DFT results

Task: estimate the r²SCAN+rVV10 result for rhombohedral ScSbNi₂O₆ (R3, #146) (biaxially strained by -1.5% in the (11-20) plane, cell otherwise fixed) (remark: not the ground state).
Answer: largest on-site spin moment 1.671 Bohr magnetons
As measured, unstrained ScSbNi2O6 (R3) has an ordered moment of 1.72 μB (for Ni, 4 K, neutron powder diffraction).

Q: What does HSE06 give for cubic YbNi₄Zn (F-43m, #216) (lattice fixed to that of YbNi₄Au)?
A: The largest on-site spin moment is 0.591 Bohr magnetons.